| Compound | Space group | Case | Functional | Theoretical band-gap energy [eV] | experiment |
|---|---|---|---|---|---|
| Ti3Ir2NiZnAl2 | Amm2 | - | DFT (r2SCAN) | 0.00 | - |
| TaRu4CN4 | P3m1 | on the lattice of TaMo4CN4 | DFT-PBEsol | 0.00 | - |
| Sr3PbS4 | Pmmm | on the lattice of Sr3PbSe4 | r²SCAN0 | 3.92 | - |
| indium tantalate | P2_1/c | - | hybrid DFT (HSE06) | 5.22 | - |
| ordered GaP0.5Sb0.5 | Pmc2_1 | on the lattice of Al2PSb | r²SCAN0 | 1.68 | - |
| cubic inverse perovskite Ca3GeO | - | - | r²SCAN+rVV10 | 0.21 | Ca3GeO (Imma): optical gap = 0.8 eV (from a Tauc plot for a direct gap, at room temperature, by diffuse reflectance, on a pressed powder) |
| TiRhAl2 | P4mm | - | OFR2 | 0.00 | - |
| ZrCu2Ge2 | I4/mmm | - | hybrid DFT (HSE06) | 0.00 | - |
| MgCd4SeTe4 | R3m | - | hybrid DFT (HSE06) | 1.36 | - |
| Ti3Pt | Pm-3n | at 3 GPa | r²SCAN+SOC | 0.00 | Ti3Pt (A15, Pm-3n) at ambient pressure: band gap = 0 eV (a metal, no gap) |
| MgSnBr6 | R-3 | +3% biaxial strain in the (0001) plane | GW (G0W0@HSE06) | 3.15 | - |
| cristobalite-type aluminum phosphate | I-4 | +2.25% uniaxial strain along [100] | N12-SX | 7.60 | unstrained AlPO4 (phase not stated): optical gap = 8.1 eV |
| Ti4WV3C4 | R3m | - | hybrid DFT (HSE06) | 0.00 | - |
| TaV2W3C3 | P3m1 | on the lattice of TaNb2W3C3 | hybrid DFT (HSE06) | 0.00 | - |
| Ag4SSe | P4mm | - | WC | 0.92 | - |
| CuNb2S5O | P1 | +4.5% uniaxial strain along [010], other dimensions held | HSE12s | 0.00 | - |